BGaPSb (space group P3m1); GGA-PBEsol; unit-cell parameter a: 3.737 Å; c-axis lattice parameter: 6.262 Å; density ρ: 5.115 g cm⁻³; nearest-neighbor distance averaged over all atoms: 2.146 Å
MgZn2O3 (space group I4/mmm), -0.75% uniaxial strain along [001]; GGA-PBEsol; unit-cell parameter a: 3.017 Å; c-axis lattice parameter: 12.63 Å; density ρ: 5.867 g cm⁻³; nearest-neighbor distance averaged over all atoms: 2.102 Å; shortest bond length from O to its first coordination sphere: 2.094 Å; distance from oxygen to the furthest atom in its first coordination sphere: 2.133 Å
tetragonal rutile tin dioxide, +3% biaxial strain in the (001) plane; GGA-PBEsol; unit-cell parameter a: 4.914 Å; c-axis lattice parameter: 3.153 Å; density ρ: 6.575 g cm⁻³; nearest-neighbor distance averaged over all atoms: 2.070 Å; shortest bond length from Sn to its first coordination sphere: 2.070 Å; distance from tin to the furthest atom in its first coordination sphere: 2.133 Å [measured: unstrained SnO2 (P42/mnm): density = 7 g/cm³ (288 to 298 K); unstrained SnO2 (cassiterite, P42/mnm): a = 4.754 Å]
hcp Ru (space group P63/mmc), at 9 GPa; GGA-PBEsol; unit-cell parameter a: 2.667 Å; c-axis lattice parameter: 4.219 Å; density ρ: 12.92 g cm⁻³; nearest-neighbor distance averaged over all atoms: 2.612 Å; shortest bond length from Ru to its first coordination sphere: 2.612 Å; distance from ruthenium to the furthest atom in its first coordination sphere: 2.667 Å [measured: Ru (P63/mmc) at ambient pressure: a = 2.706, c = 4.281 Å (single crystal, 293 K, X-ray diffraction); Ru (hcp, P63/mmc) at ambient pressure: density = 12.4 g/cm³ (293 K)]
L12 Ir3Zr; GGA-PBEsol; unit-cell parameter a: 3.935 Å; density ρ: 18.20 g cm⁻³; nearest-neighbor distance averaged over all atoms: 2.783 Å [measured: a = 3.943 Å (Cu3Au type)]
Ga4P3As (space group P-4m2); GGA-PBEsol; unit-cell parameter a: 3.886 Å; c-axis lattice parameter: 10.97 Å; density ρ: 4.481 g cm⁻³; nearest-neighbor distance averaged over all atoms: 2.370 Å
TiAl3-type Ga3Nb, -0.75% biaxial strain in the (001) plane; GGA-PBEsol; unit-cell parameter a: 3.745 Å; c-axis lattice parameter: 8.704 Å; density ρ: 8.217 g cm⁻³; nearest-neighbor distance averaged over all atoms: 2.648 Å; shortest bond length from Nb to its first coordination sphere: 2.648 Å; distance from niobium to the furthest atom in its first coordination sphere: 2.871 Å [measured: unstrained Ga3Nb (I4/mmm): a = 3.803 Å]
hexagonal titanium diboride; GGA-PBEsol; unit-cell parameter a: 3.018 Å; c-axis lattice parameter: 3.184 Å; density ρ: 4.593 g cm⁻³; nearest-neighbor distance averaged over all atoms: 1.948 Å; average nearest-neighbor distance around Ti (CN = 12): 2.360 Å [measured: a = 3.03, c = 3.21 Å (AlB2 type), density = 4.5 g/cm³ (whisker)]
Nowotny–Juza lithium zinc phosphide; GGA-PBEsol; unit-cell parameter a: 5.674 Å; density ρ: 3.756 g cm⁻³; nearest-neighbor distance averaged over all atoms: 2.457 Å; average nearest-neighbor distance around P (CN = 8): 2.457 Å [measured: a = 5.779 Å (experimental value quoted from Pearson's Handbook)]
magnesium silicide (Mg2Si) (space group Fm-3m), -0.8% uniaxial strain along [111]; GGA-PBEsol; unit-cell parameter a: 6.313 Å; density ρ: 2.025 g cm⁻³; nearest-neighbor distance averaged over all atoms: 2.720 Å; shortest bond length from Mg to its first coordination sphere: 2.720 Å; distance from magnesium to the furthest atom in its first coordination sphere: 2.738 Å; mean transverse strain ε_trans: 0.164 % [measured: unstrained Mg2Si (Fm-3m): density = 1.95 g/cm³; unstrained Mg2Si (fluorite, Fm-3m): a = 6.39 Å (X-ray powder diffraction)]
cubic zirconium carbide; GGA-PBEsol; unit-cell parameter a: 4.669 Å; density ρ: 6.736 g cm⁻³; nearest-neighbor distance averaged over all atoms: 2.335 Å; shortest bond length from C to its first coordination sphere: 2.335 Å; distance from carbon to the furthest atom in its first coordination sphere: 2.335 Å [measured: a = 4.685 Å, density = 6.44 g/cm³]
RhRu (space group R-3m); GGA-PBEsol; unit-cell parameter a: 2.660 Å; c-axis lattice parameter: 13.13 Å; density ρ: 12.62 g cm⁻³; nearest-neighbor distance averaged over all atoms: 2.660 Å
rock-salt CaSe (space group Fm-3m), at 6 GPa; GGA-PBEsol; unit-cell parameter a: 5.693 Å; density ρ: 4.286 g cm⁻³; nearest-neighbor distance averaged over all atoms: 2.846 Å; shortest bond length from Ca to its first coordination sphere: 2.846 Å; distance from calcium to the furthest atom in its first coordination sphere: 2.846 Å; volume change: -9.042 % [measured: CaSe (Fm-3m) at ambient pressure: a = 5.924 Å; CaSe (cubic, Fm-3m) at ambient pressure: density = 3.8 g/cm³ (298 K)]
antifluorite lithium sulfide; GGA-PBEsol; unit-cell parameter a: 5.654 Å; density ρ: 1.688 g cm⁻³; nearest-neighbor distance averaged over all atoms: 2.448 Å; average nearest-neighbor distance around S (CN = 8): 2.448 Å [measured: a = 5.71 Å (fluorite, X-ray diffraction), density = 1.66 g/cm³ (given as specific gravity)]
ZnO (space group F-43m); GGA-PBEsol; unit-cell parameter a: 4.559 Å; density ρ: 5.706 g cm⁻³; nearest-neighbor distance averaged over all atoms: 1.974 Å; shortest bond length from Zn to its first coordination sphere: 1.974 Å; distance from zinc to the furthest atom in its first coordination sphere: 1.974 Å [measured: a = 4.47 Å (zinc-blende); ZnO (wurtzite, P63mc): density = 5.675 g/cm³ (298 K, X-ray)]
shandite Rh3S2Sn2; GGA-PBEsol; unit-cell parameter a: 5.628 Å; c-axis lattice parameter: 13.28 Å; density ρ: 8.347 g cm⁻³; nearest-neighbor distance averaged over all atoms: 2.431 Å [measured: a = 5.612 Å (293 K, X-ray diffraction), density = 8.243 g/cm³ (trigonal, X-ray density)]